{"compound": "Ba₇Ca₈ZnO₁₆", "space_group": "Pm", "method": "r²SCAN0", "formation energy per atom [eV atom⁻¹]": -2.81}
{"compound": "(211)-oriented NbNi₆Si surface", "space_group": "Pm-3m", "system": "spin-unpolarized", "method": "r2SCAN", "surface energy σ [J/m2]": 2.39}
{"compound": "ordered Cs₁.₅K₀.₅TeO₃", "space_group": "P-1", "method": "r²SCAN+rVV10", "splitting between the lowest and next conduction bands at the conduction band minimum [eV]": 0.31, "smallest separation ΔE_min to the next band for near-edge hole states [eV]": 0.09, "smallest principal effective mass of holes [m_e]": 1.95, "splitting between the spin-up and spin-down valence band maxima [eV]": 0.00, "energy separation to the next band at the valence band maximum [eV]": 0.24}
{"compound": "LiGe₃P₃", "space_group": "I4/m", "method": "HSE06", "calculated lowest direct bandgap [eV]": 2.07}
{"compound": "dysprosia", "space_group": "R-3m", "measured": "Dy2O3 (Ia-3): bulk modulus = 144 GPa (powder, sonic resonance)", "method": "PBEsol", "bulk modulus B0 [GPa]": 151}
{"compound": "ordered Hf₀.₂₅Ti₀.₇₅C", "space_group": "Pm-3m", "method": "r²SCAN+rVV10", "bulk modulus B0 [GPa]": 257}
{"compound": "L12 NbZn₃", "measured": "volume = 15.22 Å³/atom (diffraction)", "method": "PBEsol", "cell volume per atom [Å³ per atom]": 14.6}
{"compound": "ordered Ba₀.₅Ca₀.₅Pt₂", "space_group": "F-43m", "method": "PBEsol", "theoretical density [g/cm3]": 13.63, "DOS at EF [per eV per atom]": 0.80}
{"compound": "(11-20)-oriented B₆AsP₅ surface", "space_group": "P31m", "method": "r2SCAN", "surface energy σ [J/m2]": 1.52}
{"compound": "(110)-oriented NaBaSnTaO₆ surface", "space_group": "P4₂/mmc", "method": "r2SCAN", "remark": "may be polar", "surface energy σ [J/m2]": 1.24}
{"compound": "ordered AgGaTe₁.₅S₀.₅", "space_group": "C2", "method": "G0W0 from r²SCAN (with r²SCAN's spin-orbit coupling added)", "calculated smallest direct gap from G0W0 with spin-orbit coupling [eV]": 1.39, "calculated difference between the direct and fundamental band gaps (G0W0+SOC) [eV]": 0.00}
{"compound": "LuAcS3", "space_group": "Cmcm", "method": "r²SCAN+rVV10", "cell volume per atom [Å³ per atom]": 24.5}
{"compound": "CaSn₂Te₃", "space_group": "P-3m1", "system": "temperature: 300, doping: 20", "method": "r2SCAN", "Nv*K* for holes (p = 10²⁰ cm⁻³, T = 300 K)": 1.1, "(S²σ)_max for hole doping (CRTA, τ = 10 fs, T = 300 K) [μW/(cm K²)]": 1.7, "doping-optimized p-type power factor along the most favorable axis at 300 K for a 10 fs scattering time [μW/(cm K²)]": 2.3, "p-type PF_best/PF_worst at 300 K and the optimal doping for the best axis": 3.4}
{"compound": "BaSi₄O₉", "space_group": "Ama2", "method": "r2SCAN", "theoretical density [g/cm3]": 3.14, "energy relative to the most stable decomposition products [meV/atom]": 20, "cohesive energy of the solid [eV atom⁻¹]": 6.39}
{"compound": "ordered Ba₀.₇₅Sr₀.₂₅HfO₃", "space_group": "I4/mmm", "method": "r2SCAN", "formation energy per atom [eV atom⁻¹]": -3.64}
{"compound": "Zr₇Ni₈Sn₄Sb₄", "space_group": "I-4m2", "method": "r²SCAN+rVV10", "magnetic moment per atom [μB per atom]": 0.00}
{"compound": "(0001)-oriented Nb₂Sn₂C surface", "space_group": "R-3m", "method": "r²SCAN+rVV10", "surface energy σ [J/m2]": 0.68}
{"compound": "ordered Cs₀.₅Rb₀.₅PS₃", "space_group": "Pmmn", "method": "r2SCAN", "formation energy per atom [eV atom⁻¹]": -0.83}
{"compound": "Zr₂O₂SeS", "space_group": "P4/nmm", "system": "H interstitial (Hᵢ)", "method": "r²SCAN+rVV10, against HSE06's band edges", "trap depth of the deepest defect level, relative to the nearest band edge [eV]": 0.14, "donor level below the CBM [eV]": 0.14, "acceptor ionisation energy (EA − EV) [eV]": 1.53, "formation energy of interstitial H⁺ with the Fermi level at the valence band maximum [eV]": 0.19}
{"compound": "Ba₉Sc₂Si₆O₂₄", "space_group": "R-3", "method": "HSE06", "calculated band gap Eg [eV]": 6.20}
{"compound": "Sr₂(CN₂)F₂", "space_group": "Cmce", "method": "HSE06", "calculated lowest direct bandgap [eV]": 5.20}
{"compound": "ScZrNi", "space_group": "P4/mbm", "system": "compare: structure", "method": "PBEsol against the same structure relaxed again", "PBEsol energy relative to the lower-energy structure in its trial report [meV/atom]": 67}
{"compound": "Ta4GeC3", "space_group": "P63/mmc", "method": "r2SCAN", "energy relative to the most stable decomposition products [meV/atom]": 28, "DOS at EF [per eV per atom]": 0.41}
{"compound": "LaCuZn", "space_group": "Pnma", "system": "(101) surface", "method": "r2SCAN", "adsorption energy of intact N₂ (r²SCAN) [eV]": -0.99}
{"compound": "(101)-oriented Nb₄FeGa surface", "space_group": "P4/mcc", "method": "r2SCAN", "work function φ [eV]": 4.12}
{"compound": "Ge₂SiO₆", "space_group": "Pnma", "method": "r²SCAN+rVV10", "theoretical density [g/cm3]": 5.26, "energy relative to the most stable decomposition products [meV/atom]": 124, "cohesive energy of the solid [eV atom⁻¹]": 5.47}
{"compound": "CaYSi2Te6", "space_group": "P21", "system": "(101) surface", "method": "r²SCAN+rVV10", "work function φ [eV]": 5.11}
{"compound": "(2-1-11)-oriented Mg₁₂Cu₂Zn₇ surface", "space_group": "P-3", "method": "r2SCAN", "surface energy σ [J/m2]": 0.80}
{"compound": "Ba2PtAuC8", "space_group": "P-6m2", "method": "r2SCAN", "theoretical density [g/cm3]": 6.40, "energy relative to the most stable decomposition products [meV/atom]": -8, "cohesive energy of the solid [eV atom⁻¹]": 6.48, "DOS at EF [per eV per atom]": 0.23}
{"compound": "CaLa2SiO6", "space_group": "Cmc21", "method": "HSE06", "magnetic moment per atom [μB per atom]": 0.00}
{"compound": "La₄Pt₆O₁₉", "space_group": "P-3m1", "method": "r2SCAN", "shear modulus μ [GPa]": 62, "elastic modulus [GPa]": 160}
{"compound": "Zr₁₆O₇N₁₇", "space_group": "P1", "system": "slab: large", "method": "r2SCAN", "r²SCAN adsorption energy of F [eV]": -0.71}